LAK run on rocksalt CeS finished: single-crystal elastic constant C33 = 180 GPa, single-crystal elastic constant C44 = 24.9 GPa, single-crystal elastic constant C66 = 24.9 GPa
PBE0 run on Mn2SiO4 (Pnma) finished: single-crystal elastic constant C33 = 253 GPa, single-crystal elastic constant C44 = 51.4 GPa, single-crystal elastic constant C66 = 40.0 GPa
optB86b-vdW run on CsSCN (Pnma) finished: single-crystal elastic constant C33 = 31.4 GPa, single-crystal elastic constant C44 = 2.8 GPa, single-crystal elastic constant C66 = 3.8 GPa
MS2 run on Cr2Ca3Si3O12 (Ia-3d) finished: single-crystal elastic constant C33 = 305 GPa, single-crystal elastic constant C44 = 84.3 GPa, single-crystal elastic constant C66 = 84.3 GPa [expt.: C44 84 GPa (uvarovite, garnet, single crystal, 298 K)]
PBE run on monazite EuPO4 finished: single-crystal elastic constant C33 = 135 GPa, single-crystal elastic constant C44 = 45.0 GPa, single-crystal elastic constant C66 = 43.7 GPa
r2SCAN0 run on Be2C (Fm-3m) finished: single-crystal elastic constant C33 = 632 GPa, single-crystal elastic constant C44 = 222 GPa, single-crystal elastic constant C66 = 222 GPa
PBE+U run on Cs2W3O12Te (P63) finished: single-crystal elastic constant C33 = 36.7 GPa, single-crystal elastic constant C44 = 12.2 GPa, single-crystal elastic constant C66 = 46.1 GPa
AM05 run on VTbO4 (I41/amd) finished: single-crystal elastic constant C33 = 316 GPa, single-crystal elastic constant C44 = 45.4 GPa, single-crystal elastic constant C66 = 17.6 GPa [expt.: C66 13.1 GPa]
r2SCAN+rVV10 run on Rh (Fm-3m) finished: single-crystal elastic constant C33 = 464 GPa, single-crystal elastic constant C44 = 205 GPa, single-crystal elastic constant C66 = 205 GPa [expt.: C44 184 GPa (single crystal)]
r2SCAN0 run on MnBaF4 (Cmc21) finished: single-crystal elastic constant C33 = 74.1 GPa, single-crystal elastic constant C44 = 23.1 GPa, single-crystal elastic constant C66 = 24.4 GPa
RPBE run on YbP (Fm-3m) finished: single-crystal elastic constant C33 = 147 GPa, single-crystal elastic constant C44 = 23.8 GPa, single-crystal elastic constant C66 = 23.8 GPa [expt.: C44 62 GPa (NaCl structure, single crystal, Brillouin scattering)]
PBE+D3 run on FeOCl (Pmmn) (remark: D3 may have made this false) finished: single-crystal elastic constant C33 = 25.7 GPa, single-crystal elastic constant C44 = 9.4 GPa, single-crystal elastic constant C66 = 45.7 GPa
optB88-vdW run on defect stannite In2HgTe4 finished: single-crystal elastic constant C33 = 35.9 GPa, single-crystal elastic constant C44 = 16.8 GPa, single-crystal elastic constant C66 = 22.9 GPa [expt.: C33 44.7 GPa (defect stannite, single crystal, ultrasonic pulse superposition), C44 21.4 GPa (defect stannite, single crystal, 77 K or room temperature, ultrasonic pulse superposition), C66 24.1 GPa (defect stannite, single crystal, 77 K or room temperature, ultrasonic pulse superposition)]
MS2 run on ZnSO4·7H2O (P212121) finished: single-crystal elastic constant C33 = 36.1 GPa, single-crystal elastic constant C44 = 11.8 GPa, single-crystal elastic constant C66 = 18.7 GPa
r2SCANh run on Ni2YB2C (I4/mmm) finished: single-crystal elastic constant C33 = 274 GPa, single-crystal elastic constant C44 = 69.2 GPa, single-crystal elastic constant C66 = 128 GPa [expt.: C33 261 GPa (300 K, ultrasound), C44 67 GPa (300 K, time of flight), C66 140 GPa (77 K, ultrasonic phase method)]
rev-vdW-DF2 run on CsCl-type NH4Cl (P-43m) finished: single-crystal elastic constant C33 = 46.8 GPa, single-crystal elastic constant C44 = 14.6 GPa, single-crystal elastic constant C66 = 14.6 GPa
revPBE+D3 run on fluorite CdF2 (Fm-3m) finished: single-crystal elastic constant C33 = 162 GPa, single-crystal elastic constant C44 = 17.0 GPa, single-crystal elastic constant C66 = 17.0 GPa [expt.: C44 21.75 GPa (fluorite, single crystal, 300 K, ultrasonic)]
BEEF-vdW run on cubic Laves phase Mo2Zr finished: single-crystal elastic constant C33 = 255 GPa, single-crystal elastic constant C44 = 64.6 GPa, single-crystal elastic constant C66 = 64.6 GPa
r2SCAN0 run on diamond (C) finished: single-crystal elastic constant C33 = 1174 GPa, single-crystal elastic constant C44 = 626 GPa, single-crystal elastic constant C66 = 626 GPa [expt.: C44 576 GPa (diamond, 300 K)]
PBEsol run on hausmannite (Mn3O4) finished: single-crystal elastic constant C33 = 150 GPa, single-crystal elastic constant C44 = 40.7 GPa, single-crystal elastic constant C66 = 26.3 GPa
LAK run on AlB2-type HfB2 (P6/mmm) finished: single-crystal elastic constant C33 = 476 GPa, single-crystal elastic constant C44 = 274 GPa, single-crystal elastic constant C66 = 284 GPa
rev-vdW-DF2 run on Cr3C2 (Pnma) finished: single-crystal elastic constant C33 = 512 GPa, single-crystal elastic constant C44 = 236 GPa, single-crystal elastic constant C66 = 248 GPa
HSE06+D3 run on CaZn2 (Imma) finished: single-crystal elastic constant C33 = 77.1 GPa, single-crystal elastic constant C44 = 24.2 GPa, single-crystal elastic constant C66 = 21.4 GPa
r2SCAN run on Lu2O3 (Ia-3) finished: single-crystal elastic constant C33 = 239 GPa, single-crystal elastic constant C44 = 83.2 GPa, single-crystal elastic constant C66 = 83.2 GPa
optB86b-vdW run on zinc-blende AlP (F-43m) finished: single-crystal elastic constant C33 = 127 GPa, single-crystal elastic constant C44 = 61.3 GPa, single-crystal elastic constant C66 = 61.3 GPa
r2SCAN+rVV10 run on alpha-GaAgO2 (R-3m) finished: single-crystal elastic constant C33 = 465 GPa, single-crystal elastic constant C44 = 12.2 GPa, single-crystal elastic constant C66 = 85.3 GPa
B3LYP run on LiI (Fm-3m) finished: single-crystal elastic constant C33 = 24.7 GPa, single-crystal elastic constant C44 = 14.3 GPa, single-crystal elastic constant C66 = 14.3 GPa [expt.: C44 13.5 GPa (single crystal, 298 K)]
RPBE run on euclase (BeAlSiO5H) finished: single-crystal elastic constant C33 = 281 GPa, single-crystal elastic constant C44 = 95.3 GPa, single-crystal elastic constant C66 = 72.9 GPa
revPBE+D3 run on MAX-phase V2GeC finished: single-crystal elastic constant C33 = 334 GPa, single-crystal elastic constant C44 = 187 GPa, single-crystal elastic constant C66 = 91.5 GPa
r2SCAN run on Pt3Co (Pm-3m) finished: single-crystal elastic constant C33 = 339 GPa, single-crystal elastic constant C44 = 118 GPa, single-crystal elastic constant C66 = 118 GPa [expt.: C44 102 GPa (L12 ordered (Cu3Au type), single crystal, 300 K, inelastic neutron scattering)]
PBE run on tetragonal MoBaO4 finished: single-crystal elastic constant C33 = 77.1 GPa, single-crystal elastic constant C44 = 25.0 GPa, single-crystal elastic constant C66 = 27.6 GPa
HSE06+D3 run on Mo2BC (Cmcm) finished: single-crystal elastic constant C33 = 679 GPa, single-crystal elastic constant C44 = 208 GPa, single-crystal elastic constant C66 = 219 GPa